MACE-MPA-0 (machine-learned potential) gives BaCaS4 in P2/c a volume of 27.0 Å³/atom. PET-MAD-S 1.6 (machine-learned potential) predicts that CdPo in F-43m has a volume of 38.0 Å³/atom. In experiments on it, the volume is 37.01 Å³/atom (diffraction).